DFT results

Crystal	Space group	Case	Functional	Remark	Result	experiment
Lu-Ag-In compound LuAg2In	Fm-3m	-	LDA (VWN)	-	calculated band-gap energy 0.00 eV	-
HfTiSe6 (hafnium titanium selenide)	Pm	fixed HfTiS6 cell	rVV10	-	near-Fermi-level density of states (DOS, window half-width ≈ 0.2 eV) 0.213 states/eV per atom	-
Na2SrSiO4	I-42m	-	SCAN	-	calculated band-gap energy 4.46 eV	-
Ag2HgSiS4	Pmn2_1	-	GGA-PBEsol	without LO-TO splitting	highest optical phonon frequency at Γ 507 cm-1	-
Na3MoO3F3	R3	-4.5% equibiaxial strain in (0001), other strain components zero	r2SCAN+D3(BJ)-ATM	-	orientationally averaged electronic relative permittivity εr,∞ 2.546; n∞ (orientational average) 1.596; double refraction (ne − no) -0.097	-
Na2YSbO4	P2/m	-	optB86b-vdW	-	atomic volume 14.0 Å³/atom	-
Al4SbAs3	P-43m	-	GGA-PBEsol	-	E_form -0.33 eV/atom	-
HgPbSe2	Cm	at 4 GPa	r²SCAN	-	atomic volume 26.7 Å³/atom	-
Mo-Cr-Fe compound Mo2Cr3Fe	R-3m	-1.5% uniaxial deformation along [11-20]	r²SCAN	-	lowest optical-branch frequency at the BZ center (negative for an imaginary mode) 125.8 cm-1	-
KCu4P3	R-3m	-	r2SCAN+D3(BJ)-ATM	-	E_form -0.17 eV/atom	-
Al6N2P3As	P3m1	-	GGA-PBEsol	-	atomic volume 17.2 Å³/atom	-
Ba-Cd-Au-Ga compound BaCdAu2Ga	I-4m2	-	MS-PBEl	-	E_form -0.55 eV/atom	-
L12 HfPt3	-	-	HSE	-	atomic volume 16.0 Å³/atom	HfPt3 (P63/mmc): volume 15.83 Å³/atom (diffraction)
Hg4ZnSe2Te3	Imm2	applied [001]–[010] shear of +3%	rev-vdW-DF2	-	strain energy Es 1.614 meV/atom; tangential stress 0.527 GPa	-
Sn2Sb2Te5	P-3m1	-	rVV10	-	G_VRH 22.97 GPa; VRH Young's modulus 57.10 GPa; C11 72.66 GPa; C12 18.48 GPa; C13 26.22 GPa	-
Rb2LiRhBr6 (rubidium lithium rhodium bromide)	P-3m1	-	GGA-PBEsol	-	K0 12 GPa	-
L10 AuCu	-	+2% uniaxial deformation along [100]	r²SCAN	doubtful	strain energy Es 0.701 meV/atom	-
LaMo2C2 (lanthanum molybdenum carbide)	I4/mmm	-	PBEsol+DMFT	-	maximum dynamically screened moment of a d shell in the paramagnetic state 0.089 μB; maximum equal-time d-shell moment 1.706 μB; quasiparticle mass enhancement 1.068	-
AgCu2Ga	P4/mmm	-	HSE	doubtful: it relaxed to a cell whose proportions differ from the given one's by over 8%	lowest optical-branch frequency at the BZ center (negative for an imaginary mode) 42.17 cm-1	-
Mg4ZnO5	R3m	-	r²SCAN	-	atomic volume 11.9 Å³/atom	-
Hf3ZrCN3	Immm	-	GGA-PBEsol	-	calculated band-gap energy 0.00 eV	-
Cr-Mn-Cu compound Cr10MnCu	C2/m	-	AM05	doubtful: it includes the strain energy of another functional's geometry	E_form 0.37 eV/atom	-
Cd3Zn3S4Te2	P3m1	-	PET-OMat-S (machine-learned potential)	-	G_VRH 19.39 GPa; VRH Young's modulus 51.47 GPa; C11 77.41 GPa; C12 38.88 GPa; C13 31.00 GPa; C33 90.32 GPa	-
CsNaS (cesium sodium sulfide)	P-6m2	-	r²SCAN	-	conduction-band effective mass 0.33 m_0	-
Hf2N2Se	P6_3/mmc	-	HSE	-	calculated band-gap energy 1.46 eV	-
SrCo2Ge2	Fmmm	-	r²SCAN	-	near-Fermi-level density of states (DOS, window half-width ≈ 0.4 eV) 0.484 states/eV per atom; Γ-point frequency of the computational cell's topmost phonon branch 298.8 cm-1	-
CsRbGeBr4	I4mm	+1% (110) biaxial strain	GGA-PBEsol	without LO-TO splitting	highest optical phonon frequency at Γ 126 cm-1	-
Ca3CdO4	Pmmm	-1% biaxial strain in the (001) plane	HSE	-	calculated band-gap energy 3.72 eV	-
KRbNaBiF6	F-43m	-	r²SCAN	without LO-TO splitting	highest optical phonon frequency at Γ 488 cm-1	-
In4GaN5 (indium gallium nitride)	Imm2	-	PET-OMAD-S+D3(BJ) (machine-learned potential)	-	K0 145 GPa	-
NaAgMgSiTe4	I-4	-	HISS	-	calculated direct band gap 2.912 eV	-
KCdSbCl6	P312	-3% (0001) biaxial strain	optPBE-vdW	-	strain energy Es 6.595 meV/atom; mean in-plane normal stress in the tension-positive convention -1.040 GPa	-